PET-MAD-S 1.6 (machine-learned potential) run on CuPt-ordered InAlP2 [R3m] finished: E_f = -0.53 eV/atom
DFT (PBEsol) run on Al, (0001) film, about 12 Å thick, with Fe for the outermost Al finished: N(E) within ~0.2 eV of EF = 1.139 states/eV per atom, spin polarization near the Fermi level = -57.15 %, largest on-site spin moment = 2.632 μB
DFT (PBE) run on Ag2Al3 [P-3m1] finished: a = 4.397 Å, unit-cell edge length c = 5.441 Å, mass per unit volume = 5.409 g/cm3, nearest-neighbor distance averaged over all atoms = 2.610 Å, average bond length from Ag to its 11 closest atoms = 2.836 Å
DFT (PBE) run on orthorhombic Si₃GeSn₂ [Imm2, #44] finished: calculated minimum direct band gap = 0.210 eV
MACE-MPA-0 (machine-learned potential) run on orthorhombic TiIrO₄ [Cmmm, #65] finished: isotropic shear modulus μ (Hill approximation) = 71.37 GPa, aggregate Young's modulus Y (VRH) = 192.0 GPa
r2SCAN+rVV10 run on molysite (iron(III) chloride) [R3̄, #148], freestanding sheet, 2-layer stack (remark: not the ground state) finished: conduction band minimum below the vacuum level = 6.56 eV
DFT-LDA run on ZrTiSe2Te2 [Pm] (remark: doubtful: it includes the strain energy of another functional's geometry) finished: E_f = -1.05 eV/atom
DFT (PBE) run on wurtzite AlN [P63mc], (10-10) surface, 13.5 Å film finished: conduction band minimum below the vacuum level = 2.95 eV [lab value: AlN (wurtzite, P63mc): electron affinity = 1.9 eV (298 K)]
HSE06 hybrid DFT run on tetragonal ThOSe (thorium oxyselenide) [P4/nmm, #129] finished: calculated minimum direct band gap = 1.651 eV [lab value: band gap = 1.65 eV (single crystal, single-crystal optical absorption)]
DFT (PBE) run on trigonal HfZr₂N₃ [P3̄m1, #164] finished: B0 = 253 GPa
rSCAN run on trigonal SnGe₂SeTe₂ (112̄0) surface [P3m1, #156], 4.2-Å-thick slab (remark: doubtful: it includes the strain energy of another functional's geometry) finished: surface energy = 0.17 J m⁻²
DFT (PBE) run on Ir2Pd3 [Immm] (remark: doubtful: it includes the strain energy of another functional's geometry) finished: E_f = 0.20 eV/atom
DFT (PBEsol) run on monoclinic Sc₃InSi₄O₁₄ [C2, #5] finished: alloy formation enthalpy from the C2/m parent compounds In₂Si₂O₇ and Sc₂Si₂O₇ = 2.512 meV per atom
rSCAN run on rhombohedral Ge₂SiC (112̄0) surface [R3m, #160], 8.8-Å-thick slab finished: N(E) within ~0.2 eV of EF = 0.257 states/eV per atom
r2SCAN meta-GGA run on CoPd2Ni [Pmm2], (110) surface, 10.6 Å film finished: N(E) within ~0.2 eV of EF = 0.902 states/eV per atom, spin polarization near the Fermi level = -68.38 %, largest on-site spin moment = 2.228 μB
HSEsol run on FeS2, (001) film, about 8 Å thick, with Te for the outermost S finished: calculated minimum direct band gap = 1.554 eV
DFT-LDA run on tetragonal Ga₂AlPAs₂ [I4̄m2, #119], neutral missing Al atom, 30-atom simulation cell finished: calculated largest energy gap near the Fermi level = 1.058 eV, calculated energy gap between occupied and unoccupied states = 0.000 eV
PBE+D4 run on rhombohedral ordered In₀.₈Ga₀.₂As (112̄0) surface [R3m, #160], 8.5-Å-thick slab finished: conduction band minimum below the vacuum level = 3.84 eV
r2SCAN meta-GGA run on moganite (SiO2) [C2/c] finished: average volume per atom = 12.6 A^3/atom [lab value: volume = 12.67 Å³/atom (298 K, diffraction)]
DFT-LDA run on trigonal ordered Ge₀.₂₅Si₀.₇₅ (112̄0) surface [P3m1, #156], H-terminated 5.8 Å slab finished: calculated minimum direct band gap = 2.326 eV
r2SCAN meta-GGA run on tetragonal ordered Sr₀.₅Ca₀.₅Te (110) surface [P4/mmm, #123], 19.4-Å-thick slab finished: conduction band minimum below the vacuum level = 2.59 eV
rev-vdW-DF2 run on InGaS2 [R3m] finished: lowest q = 0 optical phonon frequency ν_opt (minus sign if imaginary) = 58.39 cm⁻¹
PBE+D3(BJ) run on trigonal Ta₃Br₈ [P3̄m1, #164], freestanding sheet, 2-layer stack finished: nearest-neighbor distance averaged over all atoms = 2.627 Å, out-of-plane distance between the outermost atoms = 10.67 Å, mean spacing of neighbouring layers = 6.560 Å
HSE06@PBE run on orthorhombic ordered Ga₀.₅Al₀.₅N [Pmc2₁, #26] finished: calculated largest energy gap near the Fermi level = 4.133 eV, calculated energy gap between occupied and unoccupied states = 4.133 eV
DFT-LDA run on rhombohedral ordered Zr₀.₅Ti₀.₅C (112̄0) surface [R3̄m, #166], 6.4-Å-thick slab (remark: doubtful) finished: N(E) within ~0.2 eV of EF = 0.211 states/eV per atom
DFT-LDA run on monoclinic HfSn₂S₅Se [Cm, #8] (remark: doubtful: it includes the strain energy of another functional's geometry) finished: E_f = -0.87 eV/atom
PBE+D3(BJ) run on trigonal CaH₂O₂ [P3̄m1, #164] finished: average volume per atom = 10.6 A^3/atom [lab value: volume = 10.96 Å³/atom (298 K, diffraction)]
r2SCAN meta-GGA run on tetragonal Li₂GaPTe (110) surface [P4/mmm, #123], 7.7-Å-thick slab finished: N(E) within ~0.2 eV of EF = 0.373 states/eV per atom
HSE06@PBE run on 2H-silicon carbide (101̄0) surface [P6₃mc, #186], H-terminated 13.3 Å slab finished: calculated VBM–CBM gap = 3.58 eV [lab value: bulk SiC (2H, P63mc): band gap = 3.3 eV]
DFT (PBEsol) run on monoclinic HfZrTi₂O₈ [Pm, #6], neutral missing O atom (site 4 of 8), 24-atom simulation cell finished: average outward breathing displacement of the defect's nearest neighbours = 0.040 Å, maximum host-atom displacement Δr_max = 0.204 Å
SCAN run on orthorhombic Hf₃Ti₃NiAl₂ [Amm2, #38] finished: N(E) within ~0.4 eV of EF = 0.946 states/eV per atom
DFT (PBEsol) run on tetragonal FeCoNi [I4mm, #107] finished: E_f = 0.01 eV/atom